When Cd3HgSTe3 [Pmm2, No. 25] is calculated with DFT (PBEsol), the density is 6.239 g/cm³, the mean distance to the nearest neighbour is 2.671 Å, the lattice constant a is 4.485 Å, the lattice constant b is 8.996 Å, the lattice constant c is 6.285 Å and the mean distance from the Cd site to its 4 nearest neighbours is 2.755 Å.
When BaP2Ru2 [I4/mmm, No. 139] is calculated with revPBE, the density of states within about 0.2 eV of the Fermi level is 0.348 states/eV per atom.
When Zr2CO [Fd-3m] is calculated with DFT (PBEsol), the density of states within about 0.4 eV of the Fermi level is 0.287 states/eV per atom.
When GaAl4P5 [Cm] is calculated with WC (remark: doubtful: it includes the strain energy of another functional's geometry), the formation energy is -0.6 eV per atom.
We ran r2SCAN+D3(BJ) on gallium monotelluride [R3m, No. 160] (on the lattice of GaSe) and found that its mean distance to the nearest neighbour is 2.451 Å and its mean distance from the Te site to its 3 nearest neighbours is 2.557 Å.
We ran DFT (PBEsol) on 4H-carborundum [P6_3mc, No. 186] (started as P63mc (form 1)) and found that its lowest optical phonon at the zone centre (negative if imaginary) is 188.5 cm⁻¹, its mean electronic relative permittivity is 7.195, its long-wavelength refractive index (mean over directions) is 2.682 and its birefringence (extraordinary less ordinary index) is 0.058. When it is measured, the electronic permittivity is 6.78 (4H, along c) and the refractive index is 2.6 (4H). When SiC (4-layer polytype, P63mc) is measured, the size of the birefringence is 0.0543 (doped, at 584 nm, interference fringes in a prism).
We ran PBE0@PBE on Ga3AlO6 [Cm] (at 6 GPa) and found that its theoretical smallest direct gap is 5.519 eV. In experiments on Al0.5Ga1.5O3 (alloy, monoclinic beta, C2/m), the band gap is 5.15 eV (film, XPS energy loss onset).
We ran DFT-LDA on WC-type NbN [P-6m2] (+1% biaxial strain in the (0001) plane, other dimensions held) and found that its lowest optical phonon at the zone centre (negative if imaginary) is 518.4 cm⁻¹.
When TaVN2 [P-6] is calculated with optB88-vdW, the theoretical band gap is 0.0 eV.
We ran PBE0@PBE on ordered W0.75Mo0.25O3 [Pmm2, No. 25] (+0.8% uniaxial strain along [010]) and found that its theoretical smallest direct gap is 2.603 eV.
We ran DFT (PBE) on ZrTiI8 [C2] (remark: doubtful: it includes the strain energy of another functional's geometry) and found that its formation energy is -1.0 eV per atom.
When zinc tin nitride [Ima2, No. 46] is calculated with DFT (PBEsol) (remark: doubtful), the density of states within about 0.2 eV of the Fermi level is 0.041 states/eV per atom.
When PbSb2Ti [R3m, No. 160] is calculated with DFT (PBE), the volume is 37 Å³ per atom.
When MoS2Se2V [P-6m2, No. 187] is calculated with r2SCAN+rVV10, the largest spin moment on one atom is 1.051 μB.
We ran DFT (PBE) on ordered Zr0.25Ti0.75Si [Cmc2_1, No. 36] (+3% biaxial strain in the (100) plane) and found that its density of states within about 0.4 eV of the Fermi level is 0.452 states/eV per atom, its energy relative to the unstrained cell is 21.33 meV/atom and its mean in-plane stress, positive in tension is 6.902 GPa.
We ran DFT (PBEsol) on C4Ge2Si3Sn3 [Cm, No. 8] (+1% biaxial strain in the (001) plane) and found that its density of states within about 0.4 eV of the Fermi level is 0.128 states/eV per atom, its energy relative to the unstrained cell is 1.975 meV/atom and its mean in-plane stress, positive in tension is 1.996 GPa.
We ran SevenNet-l3i5 (machine-learned potential) on HfZrO4 [P21] (+2.4% biaxial strain in the (010) plane) and found that its energy relative to the unstrained cell is 11.39 meV/atom and its mean in-plane stress, positive in tension is 6.533 GPa.
We ran HSE06 hybrid DFT on Cd2MnSeTe2 [Imm2, No. 44] and found that its theoretical band gap is 1.4 eV.
We ran DFT (PBEsol) on Cr3MnSe4 [P2/m, No. 10] (remark: not the ground state) and found that its volume is 17 Å³ per atom.
We ran rev-vdW-DF2 on MoSSe [P-6m2, No. 187] and found that its mean electron effective mass is 0.64 electron masses.
When CuAu-I ordered In0.5Ga0.5As [P-4m2, No. 115] is calculated with DFT (PBEsol), the elastic constant C44 is 42.63 GPa.
We ran DFT (PBEsol) on RuNb3O8 [R-3] and found that its formation energy is -2.2 eV per atom.
When As6Ga5In [P3m1, No. 156] is calculated with PET-OMAD-S (machine-learned potential), the elastic constant C44 is 28.39 GPa.
We ran DFT (PBE) on IrCo2 [P-3m1] (at 20 GPa) (remark: not the ground state) and found that its net magnetic moment is 1.0 μB per atom.